Simulation summary

Sc5C (R-3m), +4.5% shear strain between [11-20] and [1-100] by TM => density of electronic states g(E) within roughly 0.2 eV on either side of the Fermi level 1.427 states/eV per atom
Fe2AlB2 (Cmmm, no. 65) by TM => density of electronic states g(E) within roughly 0.2 eV on either side of the Fermi level 0.335 states/eV per atom, spin polarization near the Fermi level -5.92 %, maximum spin magnetic moment on a single atom 1.349 μ_B; vs experimental value: ordered moment 1.4 μB (orthorhombic AlFe2B2 type, for Fe, neutron powder diffraction)
Ir5Au (Cmmm), +2% biaxial strain in the (100) plane by MGGAC => density of electronic states g(E) within roughly 0.2 eV on either side of the Fermi level 1.259 states/eV per atom
MoP2 (Cmc21, no. 36) by WC => density of electronic states g(E) within roughly 0.2 eV on either side of the Fermi level 0.171 states/eV per atom
GeC (P3m1, no. 156), -3% biaxial strain in the (0001) plane, other dimensions held by r2SCAN+rVV10 => density of electronic states g(E) within roughly 0.2 eV on either side of the Fermi level 0.172 states/eV per atom, E(ε) − E(0) 25.26 meV atom⁻¹, ⟨σ∥⟩ (tension positive) -11.01 GPa
HfCuSi (P63/mmc, no. 194) by rVV10 => density of electronic states g(E) within roughly 0.2 eV on either side of the Fermi level 0.369 states/eV per atom
BaAg2AlTe4 (I-42m, no. 121) by rMS-RPBEl => density of electronic states g(E) within roughly 0.2 eV on either side of the Fermi level 0.366 states/eV per atom
Ca2ScRuO6 (C2/m) by DFT (PBEsol) => density of electronic states g(E) within roughly 0.2 eV on either side of the Fermi level 0.157 states/eV per atom, spin polarization near the Fermi level 39.91 %
Sr4Rh3P (Pmm2, no. 25) by DFT-LDA => density of electronic states g(E) within roughly 0.2 eV on either side of the Fermi level 0.715 states/eV per atom
ScGaSi2 (P-3m1, no. 164) by AM05 => density of electronic states g(E) within roughly 0.2 eV on either side of the Fermi level 0.310 states/eV per atom
ScTaPt4Ga2 (P-6m2, no. 187), at 9 GPa by optB88-vdW => density of electronic states g(E) within roughly 0.2 eV on either side of the Fermi level 0.442 states/eV per atom
TaWCo4Al2 (P4/mmm, no. 123) by TPSS => density of electronic states g(E) within roughly 0.2 eV on either side of the Fermi level 0.460 states/eV per atom, spin polarization near the Fermi level 15.69 %, maximum spin magnetic moment on a single atom 1.153 μ_B
LaLi3Al2 (P6/mmm, no. 191), +1% uniaxial strain along [11-20], other dimensions held by r2SCAN meta-GGA (remark: doubtful: the cells may differ in a second way, such as a distortion that only some of them made, so their differences needn't come from the stated change) => density of electronic states g(E) within roughly 0.2 eV on either side of the Fermi level 0.658 states/eV per atom
NbNiNO (P4/nmm, no. 129) by r2SCAN meta-GGA => density of electronic states g(E) within roughly 0.2 eV on either side of the Fermi level 0.430 states/eV per atom
La2PdAgO6 (R-3), on the lattice of La2PdCuO6 by SOGGA => density of electronic states g(E) within roughly 0.2 eV on either side of the Fermi level 0.488 states/eV per atom
Zn5Sc3 (Cmmm, no. 65) by TM => density of electronic states g(E) within roughly 0.2 eV on either side of the Fermi level 0.476 states/eV per atom
Ag2Se3 (Immm, no. 71) by DFT-LDA => density of electronic states g(E) within roughly 0.2 eV on either side of the Fermi level 0.378 states/eV per atom
TiWRu3Co3 (P-4m2, no. 115) by DFT (PBEsol) => density of electronic states g(E) within roughly 0.2 eV on either side of the Fermi level 1.055 states/eV per atom
Fe2Pt (Fd-3m), spins parallel by r2SCAN meta-GGA => density of electronic states g(E) within roughly 0.2 eV on either side of the Fermi level 0.426 states/eV per atom, maximum spin magnetic moment on a single atom 2.927 μ_B
ScFe2CoC (P4/mmm, no. 123) by HLE17 => density of electronic states g(E) within roughly 0.2 eV on either side of the Fermi level 1.094 states/eV per atom, spin polarization near the Fermi level -53.62 %, maximum spin magnetic moment on a single atom 2.468 μ_B
D019 Fe3Ga, +1.5% biaxial strain in the (0001) plane by r2SCAN meta-GGA => density of electronic states g(E) within roughly 0.2 eV on either side of the Fermi level 0.553 states/eV per atom, spin polarization near the Fermi level -24.87 %, maximum spin magnetic moment on a single atom 2.543 μ_B; vs experimental value: unstrained Fe3Ga (Fm-3m): ordered moment 2.5 μB (for Fe)
MnCrP2 (P63/mmc, no. 194) by HSE06 hybrid DFT => density of electronic states g(E) within roughly 0.2 eV on either side of the Fermi level 0.335 states/eV per atom, spin polarization near the Fermi level 90.03 %, maximum spin magnetic moment on a single atom 4.101 μ_B
Ag2IrBr6 (Fm-3m, no. 225) by DFT-LDA => density of electronic states g(E) within roughly 0.2 eV on either side of the Fermi level 0.695 states/eV per atom
La3Cu2Zn4 (C2/m), +3.6% shear strain between [100] and [010] by DFT (PBEsol) => density of electronic states g(E) within roughly 0.2 eV on either side of the Fermi level 0.763 states/eV per atom, E(ε) − E(0) 2.288 meV atom⁻¹, shearing stress (τ) 0.965 GPa
UCu2Si2 (P4/nmm, no. 129) by DFT (PBEsol) => density of electronic states g(E) within roughly 0.2 eV on either side of the Fermi level 1.527 states/eV per atom, spin polarization near the Fermi level 79.04 %, maximum spin magnetic moment on a single atom 1.963 μ_B; vs experimental value: UCu2Si2 (I4/mmm): ordered moment 2 μB (for U, neutron powder diffraction)
TiCo (Pm-3m), -1.2% uniaxial strain along [111] by GW (G₀W₀@PBEsol) => density of electronic states g(E) within roughly 0.2 eV on either side of the Fermi level 0.673 states/eV per atom, spin polarization near the Fermi level 64.91 %
PtAu2Ag4 (Cmmm, no. 65), on the lattice of PtAu2Cu4 by DFT (PBEsol) => density of electronic states g(E) within roughly 0.2 eV on either side of the Fermi level 0.271 states/eV per atom
Sc4P3S (Cmmm, no. 65), +1.6% biaxial strain in the (100) plane, other dimensions held by vdW-DF-C09 => density of electronic states g(E) within roughly 0.2 eV on either side of the Fermi level 0.221 states/eV per atom, E(ε) − E(0) 7.310 meV atom⁻¹, ⟨σ∥⟩ (tension positive) 3.849 GPa
TaRh4Al5 (P4/mmm, no. 123) by r2SCAN meta-GGA => density of electronic states g(E) within roughly 0.2 eV on either side of the Fermi level 0.283 states/eV per atom
U3Si (I4/mcm, no. 140), +1.6% biaxial strain in the (100) plane by r2SCAN meta-GGA => density of electronic states g(E) within roughly 0.2 eV on either side of the Fermi level 1.911 states/eV per atom, E(ε) − E(0) 9.120 meV atom⁻¹, ⟨σ∥⟩ (tension positive) 4.671 GPa
BaPdPt2O6 (Cmmm, no. 65), on the lattice of SrPdPt2O6 by r2SCAN meta-GGA => density of electronic states g(E) within roughly 0.2 eV on either side of the Fermi level 0.170 states/eV per atom, arithmetic mean of the Voigt and Reuss shear moduli 44.95 GPa, VRH-averaged elastic modulus E 126.4 GPa, polycrystalline transverse sound velocity 2.144 km s⁻¹, Debye temperature from elastic wave velocities 312.5 K
VCu2Ge (I4/mmm), -2% uniaxial strain along [110] by MS-PBEl => density of electronic states g(E) within roughly 0.2 eV on either side of the Fermi level 0.838 states/eV per atom, Fermi-surface average of vF 3.464 10⁵ m/s